First-principles data

BiNaSeTe (No. 156), P3m1 order with 67% unlike pairs by PBE+D3 → atomic volume 38.6 Å^3/atom
As2In3P (No. 44) by RPBE → atomic volume 29.9 Å^3/atom
C6NbTa5 (No. 47), -1.5% biaxial strain in the (001) plane by PET-MAD-S 1.6 (machine-learned potential) → atomic volume 10.9 Å^3/atom
ordered Si0.125Ge0.875 (No. 215) by r²SCAN → atomic volume 22.5 Å^3/atom
Cu7In4Ni (No. 164), at 12 GPa by GGA-PBEsol → atomic volume 13.3 Å^3/atom
InNO4 (P3221), -2% uniaxial strain along [11-20] by GGA-PBE → atomic volume 10.3 Å^3/atom
rock-salt HfN (Fm-3m) by AM05 → atomic volume 11.4 Å^3/atom; vs lab value: volume = 11.53 Å³/atom (diffraction)
rock-salt vanadium monocarbide (No. 225) by SCAN → atomic volume 8.9 Å^3/atom; vs lab value: volume = 9.14 Å³/atom (diffraction)
Hf2PtS8Sn (No. 10), -1.6% uniaxial strain along [100] by PET-OMAD-S+D3(BJ) (machine-learned potential) → atomic volume 19.5 Å^3/atom
Ge4Ni3Pt (No. 146) by GGA-PBEsol → atomic volume 13.5 Å^3/atom
Cr2N8Ta5W (No. 12), spins ferromagnetic by GGA-PBEsol → atomic volume 9.9 Å^3/atom
CGe2Si (No. 115) by r²SCAN → atomic volume 16.4 Å^3/atom
Al3O8ScZn2 (No. 166) by MACE-MPA-0 (machine-learned potential) → atomic volume 10.4 Å^3/atom
germanium monosulfide (No. 160) by GGA-PBEsol → atomic volume 19.2 Å^3/atom; vs lab value: GeS (Pnma): volume = 20.54 Å³/atom (diffraction)
Be4O7Te (No. 216), at 12 GPa by PET-OMat-S (machine-learned potential) → atomic volume 8.8 Å^3/atom; vs lab value: Be4O7Te (F-43m) at ambient pressure: volume = 9.06 Å³/atom (diffraction)
In3Ga2AlN6 (P3m1), -3% uniaxial strain along [11-20] by PET-OMat-S (machine-learned potential) → atomic volume 13.5 Å^3/atom